trigonal PoBiBr (space group #156), +2% uniaxial strain parallel to [11-20] by r²SCAN+rVV10 => computed min. direct gap 0.879 eV
tetragonal PbS<sub>2</sub> (lead(IV) sulfide) (space group #140) by PBEsol => heat of formation -0.4 eV atom⁻¹
Pt3Ni5Ge3Si5 (space group Cm), at 9 GPa by r²SCAN => volume per atom 13 Å3/atom
rhombohedral K<sub>5</sub>HF<sub>4</sub> (space group #166) by r²SCAN => density ρ 2.339 g/cm³, average nearest-neighbor distance 2.676 Å, cell parameter a 3.797 Å, c-axis lattice parameter 46.49 Å, mean K-site bond distance (CN = 6) 2.685 Å
tetragonal Mg-Y compound MgY<sub>2</sub> (space group #139), (100) plane strained biaxially by +2.25% by r²SCAN => DOS within ~0.2 eV of E<sub>F</sub> 1.359 states/eV per atom, Fermi-surface average of v<sub>F</sub> 2.209 10⁵ m/s, strain energy per atom 6.014 meV atom⁻¹, avg. in-plane stress (+ = tension) 1.369 GPa
tetragonal Pt-Ni compound PtNi<sub>4</sub> (space group #139) by PBEsol => volume per atom 11 Å3/atom
TiSn2O6 (space group P-31m), P-31m order with 33% unlike pairs by SCAN (remark: doubtful: it includes the strain energy of another functional's geometry) => relative energy vs. the P-31m ordering with 67% heteroatomic pairs -65.72 meV atom⁻¹
ε1-Cu3Ge (space group Pmmn) by BEEF-vdW => DOS within ~0.4 eV of E<sub>F</sub> 0.267 states/eV per atom
hexagonal LuIn<sub>3</sub>C<sub>3</sub> (lutetium indium carbide) (space group #194) by SG4 (remark: doubtful: the gap is so narrow that the bands may be inverted) => conduction-band effective mass 0.06 m_0
cubic La-Hg-Cd compound LaHg<sub>2</sub>Cd (space group #225), at the lattice parameters of LaHg<sub>2</sub>Tl by PBEsol => longitudinal acoustic velocity (polycrystalline average) 2.598 km s⁻¹, transverse elastic wave velocity in the polycrystal 1.204 km s⁻¹, Debye temperature from elastic constants 136.9 K
monoclinic C<sub>6</sub>H<sub>7</sub>NS<sub>3</sub> (space group #11) by rVV10 (remark: doubtful) => reciprocal of the direction-averaged inverse hole effective mass 1.527 m_0
tetragonal USbS (space group #139) by r²SCAN => DOS within ~0.2 eV of E<sub>F</sub> 1.033 states/eV per atom, spin polarization near the Fermi level 71.30 %, maximum site-projected spin moment 2.553 μ_B
tetragonal Ga<sub>4</sub>BP<sub>5</sub> (space group #119) by B3LYP => computed energy gap 2.0 eV
rhombohedral Mg<sub>2</sub>HfGeO<sub>6</sub> (space group #146), +1.2% uniaxial strain parallel to [0001] by PBEsol => reciprocal of the direction-averaged inverse hole effective mass 1.594 m_0, strain energy per atom 0.850 meV atom⁻¹, longitudinal stress in uniaxial tension (+) or compression (−) 2.462 GPa
monoclinic C<sub>14</sub>H<sub>8</sub>S<sub>6</sub> (space group #14), under 1 GPa by HSE06+D3(BJ) (remark: doubtful: the cell isn't fully relaxed) => volume per atom 12 Å3/atom [experiment: C14H8S6 (P21/c) at ambient pressure: volume 13.42 Å³/atom (298 K, diffraction)]
UCoGa5 (space group P4/mmm), +1% uniaxial strain along [001] by PET-OMat-S (machine-learned potential) => wavenumber of the lowest-lying optical phonon at the Brillouin zone centre (negative if imaginary) 98.87 cm-1
tetragonal La<sub>3</sub>Ni<sub>2</sub>N<sub>3</sub>P<sub>2</sub> (space group #139) by PBEsol (remark: without LO-TO splitting) => highest-frequency Γ mode without LO–TO splitting 794 cm-1
monoclinic Ni<sub>2</sub>Co<sub>3</sub>RuSi<sub>4</sub> (nickel cobalt ruthenium silicide) (space group #10) by OFR2 => DOS within ~0.4 eV of E<sub>F</sub> 0.651 states/eV per atom
Sc2GaF9 (space group P-3m1) by HSE06 (remark: doubtful: differences from other cells or methods may come from unequal k-meshes, smearings or other settings) => conduction-band effective mass 3.52 m_0
SrNi2O3 (space group Cmmm) by HSE06 (remark: doubtful: it includes the strain energy of another functional's geometry) => heat of formation -1.8 eV atom⁻¹
tetragonal NaClF (space group #139) by mBEEF => conduction-band effective mass 1.19 m_0
OsSn2 (space group I4/mcm), -3% uniaxial strain along [100] by PET-MAD-S 1.6 (machine-learned potential) => volume per atom 19 Å3/atom
Sb<sub>2</sub>S<sub>3</sub> (antimony trisulfide), freestanding sheet, -0.8% uniaxial strain along the shortest lattice vector by r²SCAN => strain energy per atom 0.443 meV atom⁻¹, 2D uniaxial stress σ (positive in tension) -0.376 N/m
tetragonal Hf-Fe-Ir compound HfFeIr<sub>2</sub> (space group #123) by r²SCAN (remark: doubtful: it relaxed to a cell whose proportions differ from the given one's by over 8%) => second-order elastic constant C<sub>12</sub> 176.0 GPa, second-order elastic constant C<sub>13</sub> 199.3 GPa, second-order elastic constant C<sub>33</sub> 361.8 GPa, second-order elastic constant C<sub>44</sub> 88.93 GPa, maximum site-projected spin moment 3.237 μ_B, ν<sub>H</sub> 0.331
Rh5Cu2 (space group Immm) by HSE06 => volume per atom 13 Å3/atom
tetragonal CaInAlSe<sub>4</sub> (calcium indium aluminum selenide) (space group #82), (100) plane strained biaxially by +1% by PBEsol => volume per atom 28 Å3/atom
CrOF2 (space group P4/mmm) by r²SCAN (remark: not the ground state) => heat of formation -2.4 eV atom⁻¹
rhombohedral Mg<sub>2</sub>Cd<sub>5</sub>Te<sub>7</sub> (magnesium cadmium telluride) (space group #160) by HSE06 => computed min. direct gap 1.861 eV
triclinic Rh-Cu-Ni-Ru compound Rh<sub>4</sub>Cu<sub>6</sub>NiRu (space group #2) by PBEsol => heat of formation 0.1 eV atom⁻¹
cubic Sc<sub>2</sub>Ni<sub>6</sub>B (scandium nickel boride) (space group #225) by PET-OMat-S (machine-learned potential) => G<sub>Hill</sub> 41.32 GPa, VRH-averaged elastic modulus E 114.2 GPa, second-order elastic constant C<sub>11</sub> 235.5 GPa, second-order elastic constant C<sub>12</sub> 124.6 GPa, second-order elastic constant C<sub>44</sub> 33.89 GPa, ν<sub>H</sub> 0.382
Cs2KRbS6 (space group Cm) by LDA => reciprocal of the direction-averaged inverse hole effective mass 2.935 m_0
Ag2FeGeSe4 (space group Pmn21) by SevenNet-0 (machine-learned potential) (remark: not the ground state) => heat of formation -0.2 eV atom⁻¹ [experiment: Ag2FeGeSe4 (phase not stated): formation enthalpy -221.1 kJ/mol (298 K, second of two phase regions, EMF of galvanic cells)]